Simulation summary

## rhombohedral TiTaCo8Cu2 in #160, -3% [0001] uniaxial strain
PBE results
remark: doubtful
net magnetization: 0.49 μ_B/atom

## cubic La2NiSnO6 in #225, under 10 GPa pressure
r2SCAN+rVV10 results
net magnetization: 0.20 μ_B/atom

## orthorhombic La4Mn3FeSi4 in #25
PBEsol results
net magnetization: 0.44 μ_B/atom

## tetragonal HfVN2 in #123, FM
r²SCAN results
net magnetization: 0.53 μ_B/atom

## orthorhombic Ba4Fe2In2O9 in #69
PBE+U results
net magnetization: 0.00 μ_B/atom

## orthorhombic KEuPd5Ag5 in #35
revPBE+U results
net magnetization: 0.58 μ_B/atom

## tetragonal MnAu2 in #139, under 10 GPa pressure
r²SCAN results
net magnetization: 1.36 μ_B/atom
observed: MnAu2 (tetragonal, I4/mmm) at ambient pressure: saturation moment per atom = 1.16 μB (in a saturating field, field-induced ferromagnetic state, extrapolated to infinite field and 0 K, magnetization)

## Co4HfAl3 in Im-3m
PBE results
net magnetization: 0.11 μ_B/atom

## tetragonal LiNiAsO4 in #82
PBE results
net magnetization: 0.29 μ_B/atom

## FeAl in Pm-3m
PBE results
net magnetization: 0.37 μ_B/atom

## rhombohedral NaVS2 in #160
r²SCAN results
net magnetization: 0.50 μ_B/atom

## trigonal Ag2CoAl in #156, under 2.5 GPa pressure
LAK results
net magnetization: 0.41 μ_B/atom

## NaCrSe2 in R-3m
HSE06 results
net magnetization: 0.75 μ_B/atom
observed: saturation moment per atom = 0.75 μB (single crystal, in a saturating field, 2 K, SQUID magnetometry)

## MnCoB2 in Pmn21
RPBE results
net magnetization: 0.47 μ_B/atom
observed: Co0.5Mn0.5B (alloy, Pnma): saturation moment per atom = 0.4245 μB (VSM)

## WCo3PtPd3 in P-4m2
LDA results
net magnetization: 0.38 μ_B/atom

## cubic Zr3VN4 in #221, ε_biax = +1% in the (001) plane, all other strains zero
PBEsol results
net magnetization: 0.00 μ_B/atom

## hexagonal MnFeSi in #194, cell parameters taken from MnFeGe
r²SCAN results
net magnetization: 1.77 μ_B/atom

## MnTiCl6, free-standing 2D crystal, +2.4% equibiaxial in-plane strain
r²SCAN results
net magnetization: 0.62 μ_B/atom

## tetragonal manganese nickel nitride in #123
rev-vdW-DF2 results
net magnetization: 0.92 μ_B/atom

## orthorhombic MnFe2CoNi8 in #25, +2.4% [010] uniaxial strain
PW91 results
net magnetization: 1.30 μ_B/atom

## orthorhombic lead ferrotantalate in #25
r2SCAN+rVV10 results
remark: not the ground state
net magnetization: 0.49 μ_B/atom

## orthorhombic Fe4Co3Ni in #65, shear strain of +3% between the [100] and [010] directions
PBEsol results
net magnetization: 2.09 μ_B/atom

## LiVF4 in I41md
HSE03 results
net magnetization: 0.33 μ_B/atom

## orthorhombic Mn2PtPd in #47
optB86b-vdW results
net magnetization: 0.00 μ_B/atom